YTeF in C2/m | DD-RSH-CAM | calculated E_gap 1.32 eV
Cu4Zn2Sn2Se7S in P1 | HSE06 | calculated E_gap 0.76 eV
Ba2CaSeO6 in Fm-3m | GW (G0W0 from r2SCAN) | calculated E_gap 4.80 eV
hafnium arsenide (Hf2As) in I4/mmm | PBEsol+SOC | calculated E_gap 0.00 eV
ScNbO4 in Cmc21, +1.6% biaxial strain in the (001) plane | PBEsol | calculated E_gap 2.74 eV [experimental value: unstrained ScNbO4 (monoclinic wolframite-type, P2/c): band gap 4.8 eV (powder, UV-vis diffuse reflectance)]
W-Rh compound W3Rh5 in Amm2, at 1.5 GPa | optB88-vdW | calculated E_gap 0.00 eV
orthorhombic tantalum(V) nitride, +2.25% biaxial strain in the (010) plane | MS2 | calculated E_gap 1.08 eV
Ti-Co-Ag compound Ti4CoAg in P4/mmm | HSE06 | calculated E_gap 0.00 eV
In2Ga2AsP2Sb in P2, at 1.5 GPa | HSE06 | calculated E_gap 0.69 eV
lithium bismuth fluoride (LiBiF4) in I41/amd | HSE06 | calculated E_gap 6.10 eV
TiMoSSe3 in P3m1, +1.6% biaxial strain in the (0001) plane | HISS (remark: doubtful) | calculated E_gap 0.24 eV
hafnium titanium sulfide (Hf2TiS6) in P-3m1, -1% biaxial strain in the (0001) plane | rVV10 | calculated E_gap 0.37 eV
NaYOsH6 in F-43m, at 8 GPa | TASK | calculated E_gap 3.85 eV
YNaSTe in Cmmm | r2SCAN+D3(BJ) | calculated E_gap 1.47 eV
NaMgBN2 in I-4m2 | HSE06 | calculated E_gap 3.05 eV
RbYIn2Cl6 in R3 | HISS | calculated E_gap 4.56 eV
barium strontium magnesium sulfide (Ba2SrMgS4) in Cmmm | RS-DDH | calculated E_gap 3.61 eV
AlSiO3 in P-31m, on the lattice of InSiO3 | PBEsol | calculated E_gap 2.45 eV
cubic rhenium trioxide in Pm-3m, at 6 GPa | HSEsol | calculated E_gap 0.00 eV [experimental value: ReO3 (Pm-3m) at ambient pressure: band gap 0 eV (metallic, no gap)]
beryllium zinc selenide (Be3ZnSe4) in P-43m, at 8 GPa | HSE06 | calculated E_gap 3.40 eV
MgZnCd5Te7 in Cm, at 1 GPa | HSE12 | calculated E_gap 2.16 eV
ZrTaC2 in R-3m | PBEsol | calculated E_gap 0.00 eV
Cu2CdGeS2Se2 in Fmm2, -1.2% biaxial strain in the (001) plane | HSE06 | calculated E_gap 1.29 eV
Sr2Sb2O2S3 in C2/m, +2.4% biaxial strain in the (001) plane | GW (G0W0 from r2SCAN) | calculated E_gap 1.86 eV [experimental value: unstrained Sr2Sb2O2S3 (P21/c): band gap 2.44 eV (powder, diffuse reflectance)]
barium magnesium aluminum silicide (BaMgAl2Si) in Imm2 | HSEsol+SOC | calculated E_gap 0.00 eV
hafnium palladium silver silicide (HfPdAgSi2) in I-4m2, on the lattice of HfPdCuSi2 | LAK | calculated E_gap 0.00 eV
LaY3Sb2Se2 in Pm, -1.5% biaxial strain in the (100) plane, other dimensions held | r²SCAN | calculated E_gap 0.00 eV
copper telluride (Cu7Te) in Fm-3m, on the lattice of Pd7Te | HSE12 | calculated E_gap 0.00 eV
BaSrCa2S8 in P2 | DD-r2SCANH | calculated E_gap 3.36 eV
Ti-Ag compound TiAg in Pm-3m | WC | calculated E_gap 0.00 eV
potassium iridium sulfide (KIrS2) in R3m | HISS | calculated E_gap 2.92 eV
indium silver selenide (InAgSe2) in P2/m, on the lattice of YAgSe2 | HSE06 | calculated E_gap 0.43 eV [experimental value: unstrained InAgSe2 (chalcopyrite, I-42d): band gap 1.24 eV (300 K)]